Calculated properties

Neutral antisite Cu on the Fe sublattice in tetragonal CuFe2Hf3 [P4/mmm] (cell size N_atoms = 24) was studied in r2SCAN, where its mean radial shift ⟨Δr⟩ of the defect's first neighbours (negative if inward) equals 0.027 Å and its maximum change in position of a host atom equals 0.061 Å. Within HSEsol, the monoclinic CdAuCs2O(010) surface [P21/m] (film 4.9 angstroms in thickness) (remark: doubtful: this k-mesh is coarse for a metal) is found to have an ionisation energy of 3.02 eV. the tetragonal In5ZnRh2(001) surface [P42/m] (film 7.1 angstroms in thickness) was studied in HSE06, where its N(E) within ~0.2 eV of EF equals 0.352 states/eV per atom. A Ba substitutional on Lu in trigonal lutetium trihydride [P-3c1] (sublattice concentration 1/6) was studied in BEEF-vdW, where its ΔE_sub equals 3.33 eV. monoclinic K5CsH4F2 [C2/m] was studied in PBEsol, where its shear sound speed (polycrystalline) equals 2.274 km s⁻¹ and its Debye temperature from elastic constants equals 267.9 K. orthorhombic Bi2CdBa2 [Cmc21] was studied in r2SCAN, where its V/N equals 40.3 Å^3/atom. Experimentally, Mg3V2O8 (Cmce) has an optical gap of 3.85 eV (fundamental absorption boundary, optical absorption). Within HSE06, rhombohedral magnesium orthovanadate [R-3m] is found to have a calculated E_gap of 4.74 eV. Within vdW-DF2, the hexagonal ZnPtSr(11-20) surface [P63/mmc] (film 8.7 angstroms in thickness) is found to have a vacuum work function of 3.63 eV. A (100) thin film of CuRh2W (film thickness ca. 8 Å, Miller indices {110} in the underlying tetragonal lattice, Ni substitution at the outermost Cu positions) was studied in BEEF-vdW, where its vacuum work function equals 5.04 eV. Within r2SCAN, a neutral missing Ag atom in tetragonal AgCs2F5 [P4/mmm] (pure-element reservoirs, 32-atom supercell) is found to have an E_form of 5.48 eV. A neutral missing Zr atom in a sheet of zirconium tetrafluoride (cell size N_atoms = 40) was studied in LDA (remark: doubtful), where its vacuum work function equals 9.78 eV. Measurements on Sr3Fe3Si2SbO14 (P321) find an ordered moment of 4.31 μB (for Fe, 1.8 K, neutron powder diffraction). Sr3Fe3Si2SbO14 [P321] was studied in sX-LDA (remark: not the ground state), where its calculated largest spacing between adjacent energy levels near the Fermi level equals 4.926 eV, its calculated gap between the highest occupied and lowest unoccupied levels equals 4.926 eV and its largest local spin magnetic moment μ_spin equals 4.491 μ_B. monoclinic CaSrSb2O2Se3 [Cm] was studied in HSE06, where its calculated E_gap equals 1.03 eV. In experiments on bulk SnHgCu2S4 (I-42m), the band gap is 0.9 eV (powder, diffuse reflectance). the orthorhombic SnHgCu2S4(110) surface [Pmn21] (film 10.1 angstroms in thickness) was studied in sX-LDA, where its calculated Eg^dir equals 1.415 eV. Within PBEsol+SOC, the orthorhombic FeMnGe(010) surface [Pmmn] (film 7.5 angstroms in thickness) is found to have a N(E) within ~0.2 eV of EF of 0.983 states/eV per atom, a largest local spin magnetic moment μ_spin of 3.611 μ_B and a magnitude of the largest atomic orbital magnetic moment of 0.077 μ_B. Within PBEsol, neutral antisite Pd on the Mg sublattice in trigonal PdZrMg [P31m] (cell size N_atoms = 27) is found to have a N(E) within ~0.4 eV of EF of 0.837 states/eV per atom. Within r2SCAN, a Pt substitutional on Ni (6-fold site) in monoclinic Ni7CaSr2B2 [C2/m] (sublattice concentration 1/21) is found to have a ΔE_sub of -2.00 eV. the tetragonal AgCaAsO4(100) surface [I-4] (film 5.6 angstroms in thickness) was studied in PBEsol, where its conduction band minimum below the vacuum level equals 3.73 eV. Within HSE06, the (100) surface of AuAg2Sn [I-4m2] (8.6 Å film) is found to have a N(E) within ~0.2 eV of EF of 0.310 states/eV per atom. A neutral O interstitial in tetragonal Cr4W [I4/m] (cell size N_atoms = 25) was studied in HSE06, where its N(E) within ~0.4 eV of EF equals 0.501 states/eV per atom. Within HSE06, a neutral missing Pt atom (site 3 of 4) in rhombohedral Pt4Ti4Ge3Si [R3m] (cell size N_atoms = 36) is found to have a calculated largest spacing between adjacent energy levels near the Fermi level of 0.857 eV and a calculated gap between the highest occupied and lowest unoccupied levels of 0.857 eV. Within HISS, cubic TlNaFr2F6 [Fm-3m] is found to have a calculated largest spacing between adjacent energy levels near the Fermi level of 6.473 eV and a calculated gap between the highest occupied and lowest unoccupied levels of 6.473 eV. The (10-10) surface of Sc3RuRh2Ga3 [P-62m] (12.6 Å film) was studied in r2SCAN, where its average nearest-neighbor distance ⟨dNN⟩ equals 2.627 Å, its slab thickness between the outermost nuclei equals 10.77 Å and its shortest interatomic contact equals 2.581 Å. Within r2SCAN, neutral antisite Mo on the Pt sublattice in cubic PtCr4Mo [F-43m] (cell size N_atoms = 24) is found to have a N(E) within ~0.4 eV of EF of 0.950 states/eV per atom.